Simulation summary

When NaO6SrTa2 [Cmmm] (biaxially strained by +1% in the (001) plane) is calculated with LAK, the density of states within about 0.2 eV of the Fermi energy is 0.184 states/eV per atom, the energy relative to the unstrained structure is 1.789 meV atom⁻¹ and the mean in-plane stress σ∥ (positive = tensile) is 2.701 GPa.
We ran GGA-PBEsol on CHf4N [I-4m2] and found that its density of states within about 0.2 eV of the Fermi energy is 0.392 states/eV per atom.
When MgAg [Pm-3m] (on the lattice of YAg) is calculated with LDA, the density of states within about 0.2 eV of the Fermi energy is 0.323 states/eV per atom and the average Fermi velocity is 12.83 10⁵ m/s.
We ran GGA-PBE on MoReS4 [P-6m2] and found that its density of states within about 0.2 eV of the Fermi energy is 0.538 states/eV per atom, its spin polarisation in the vicinity of the Fermi level is 19.47 % and its largest local magnetic moment (spin contribution) is 0.392 μB.
When Bi3Se4 [R-3m] (-0.8% axial strain in the [1-100] direction) is calculated with r²SCAN+rVV10, the density of states within about 0.2 eV of the Fermi energy is 0.368 states/eV per atom and the stress along the uniaxial loading direction (positive for tension) is 0.179 GPa.
When ReS3TeZr [P3m1] (biaxially strained by +1.2% in the (0001) plane) is calculated with GGA-PBE, the density of states within about 0.2 eV of the Fermi energy is 0.757 states/eV per atom.
We ran WC on AuInMg2 [Pmm2] and found that its density of states within about 0.2 eV of the Fermi energy is 0.319 states/eV per atom and its average Fermi velocity is 10.15 10⁵ m/s.
When Ti3AlC [Pm-3m] (at 2 GPa) is calculated with GGA-PBE, the density of states within about 0.2 eV of the Fermi energy is 0.571 states/eV per atom.
When O5V2 [I4/mmm] is calculated with PW91, the density of states within about 0.2 eV of the Fermi energy is 0.309 states/eV per atom.
When SnSi2Ge3 [P3m1] (+0.5% biaxial strain in the (0001) plane) is calculated with optB88-vdW, the density of states within about 0.2 eV of the Fermi energy is 0.035 states/eV per atom.
We ran LDA on WHfSe2Te2 [P-6m2] and found that its density of states within about 0.2 eV of the Fermi energy is 0.362 states/eV per atom.
We ran GGA-PBE on Co [Im-3m] and found that its density of states within about 0.2 eV of the Fermi energy is 1.490 states/eV per atom, its average Fermi velocity is 3.250 10⁵ m/s, its spin polarisation in the vicinity of the Fermi level is -80.09 % and its largest local magnetic moment (spin contribution) is 1.829 μB. In the lab, Co (Im-3m) shows an ordered moment of 1.7 μB (film, for Co).
We ran r²SCAN+rVV10 on TiNbVN3 [Imm2] and found that its density of states within about 0.2 eV of the Fermi energy is 0.444 states/eV per atom, its spin polarisation in the vicinity of the Fermi level is 19.21 % and its largest local magnetic moment (spin contribution) is 1.795 μB.
When CuLa2Se6Ti [Fm-3m] is calculated with GGA-PBEsol, the density of states within about 0.2 eV of the Fermi energy is 0.334 states/eV per atom.
When AgCuRu [I4mm] is calculated with WC, the density of states within about 0.2 eV of the Fermi energy is 0.936 states/eV per atom and the average Fermi velocity is 3.657 10⁵ m/s.
When Mo3N4Ti [P2/m] is calculated with r²SCAN, the density of states within about 0.2 eV of the Fermi energy is 0.418 states/eV per atom.
We ran r²SCAN on TiPtIr2Si4 [Pm] and found that its density of states within about 0.2 eV of the Fermi energy is 0.395 states/eV per atom.
We ran r²SCAN on SrAlGe [P-6m2] and found that its density of states within about 0.2 eV of the Fermi energy is 0.388 states/eV per atom and its average Fermi velocity is 6.177 10⁵ m/s.
We ran revPBE on InSn [P6_3/mmc] and found that its density of states within about 0.2 eV of the Fermi energy is 0.505 states/eV per atom.
When a 2D sheet of Cd2GeS4Sn is calculated with GGA-PBE, the density of states within about 0.2 eV of the Fermi energy is 0.169 states/eV per atom.
We ran revTPSS on Ba [Fm-3m] and found that its density of states within about 0.2 eV of the Fermi energy is 1.702 states/eV per atom, its average Fermi velocity is 2.465 10⁵ m/s, its direction-averaged Drude plasma frequency is 2.568 eV and its ρ × λ (directional average) is 23.78 10⁻¹⁶ Ω m².
When InB4As5 [R3m] is calculated with GFN1-xTB (tight binding), the density of states within about 0.2 eV of the Fermi energy is 0.202 states/eV per atom.
When Mg4OsN4 [P-43m] is calculated with GGA-PBEsol, the density of states within about 0.2 eV of the Fermi energy is 0.599 states/eV per atom and the spin polarisation in the vicinity of the Fermi level is -17.34 %.
We ran GGA-PBEsol on a sheet of SeMoO6 (on the lattice of WMoO6) and found that its density of states within about 0.2 eV of the Fermi energy is 0.270 states/eV per atom.